C15 NbCr2, at 4.5 GPa / mBEEF / average volume per atom 13.1 A^3/atom; vs experimental value: NbCr2 (Fd-3m) at ambient pressure: volume = 14.13 Å³/atom (diffraction)
GaSbO4 [C2/m] / r2SCAN meta-GGA / ⟨dNN⟩ (Sb site, 6-fold coordination) 1.985 Å
Ti3Fe4Ga [P4/mmm] / AM05 (remark: doubtful) / density of states within about 0.2 eV of the Fermi energy 0.668 states/eV per atom
RuCo7 [Pmmm] / SevenNet-0 (machine-learned potential) / average volume per atom 11.1 A^3/atom
LiAlTi2O6 [Pmm2] / DFT (PBEsol) / average volume per atom 13.1 A^3/atom
KP6 [Pm-3m] / r2SCAN meta-GGA / average volume per atom 32.2 A^3/atom
Co4Ga3Sn [P4/mmm], +1.5% uniaxial strain along [100] / MS0 / density of states within about 0.2 eV of the Fermi energy 0.502 states/eV per atom
Au6InGe [Pmmm] / MACE-MPA-0 (machine-learned potential) / average volume per atom 19.1 A^3/atom
SrNiPdSn [P-6m2] / HSE06 hybrid DFT (remark: doubtful: it includes the strain energy of another functional's geometry) / formation energy -0.59 eV atom⁻¹
AuCuGaAl [F-43m], on the lattice of NiCuGaAl / HSEsol+SOC / density of states within about 0.2 eV of the Fermi energy 0.228 states/eV per atom / mean Fermi velocity ⟨vF⟩ 7.691 10⁵ m/s
C6H2Cl2O4 [P21/c], at 3 GPa / rVV10 / average volume per atom 10.8 A^3/atom; vs experimental value: C6H2Cl2O4 (P21/c) at ambient pressure: volume = 12.31 Å³/atom (100 K, diffraction)
Fe2Pd3Ni3 [Pm], +1.5% biaxial strain in the (001) plane, other dimensions held / DFT (PBEsol) / average nearest-neighbour interatomic distance 2.530 Å / shortest Fe–X distance (X in the first shell) 2.463 Å / longest Fe–X distance (X = first-shell neighbor) 2.714 Å